DFT results

formula  symmetry  functional  calculated band gap E<sub>g</sub> [eV]  measured
MoW<sub>3</sub>S<sub>8</sub>  P-6m2  HSE06+D3  1.24  Mo0.25W0.75S2 (alloy, P63/mmc): band gap 2.27 eV (1 layer, 300 K, scanning tunnelling spectroscopy)
Zr<sub>2</sub>Au<sub>3</sub>NaO<sub>6</sub>  C2/m  DFT-r2SCAN  2.08  -
Sc<sub>3</sub>O<sub>4</sub>F  C2/m  DFT-HSE06  6.18  -
Ga<sub>15</sub>In<sub>16</sub>Si<sub>2</sub>P<sub>31</sub>  Pm  r2SCANh  1.42  -
AgGeInS4  No. 82  DFT-r2SCAN  2.00  -
PaVO5  Pnma  DFT-r2SCAN  3.22  -
PdSb<sub>18</sub>Te<sub>9</sub>  P2/m  DFT-HSE06  0.00  -
Al4GeO8  C2/m  DFT-r2SCAN  4.80  -
HfY<sub>2</sub>S<sub>5</sub>  C2/c  DFT-HSE06  2.70  -
HfFe2Co3  P-3m1  DFT-r2SCAN  0.00  -
SnMgCa<sub>2</sub>Te<sub>4</sub>  R-3m  G0W0 with spin-orbit coupling  2.01  -
Ca2PbZrO6  P-1  DFT-HSE06  3.51  -
Cs<sub>3</sub>SbO<sub>4</sub>  Pnma  DFT-HSE06  4.57  -
GaIn<sub>3</sub>Pd<sub>4</sub>Sb<sub>4</sub>  P-43m  DFT-r2SCAN  0.00  -
Ti<sub>2</sub>Au<sub>2</sub>AgLiO<sub>6</sub>  C2  DFT-HSE06  1.98  -
YNa<sub>10</sub>Sb<sub>9</sub>Te<sub>20</sub>  C2/c  DFT-HSE06  1.46  -
In<sub>2</sub>C<sub>3</sub>N<sub>6</sub>  P321  DFT-HSE06  2.87  -
cesium aluminate  Fd-3m  DFT-r2SCAN  5.37  -
Ag<sub>2</sub>BaSiSe<sub>4</sub>  I-42m  DD-RSH-CAM with spin-orbit coupling  1.69  band gap 1.83 eV (tetragonal)
LiB6C  Amm2  DFT-HSE06  2.07  -
Ca<sub>7</sub>Ge<sub>2</sub>S<sub>6</sub>  R-3m  DFT-HSE06  0.28  -
TcSi23O48  C2  PBE0  3.68  -
Ti<sub>13</sub>Zn<sub>6</sub>O<sub>32</sub>  R3  r2SCANh  4.47  -
MgNaSbO<sub>4</sub>  Pbcn  DFT-r2SCAN  3.46  -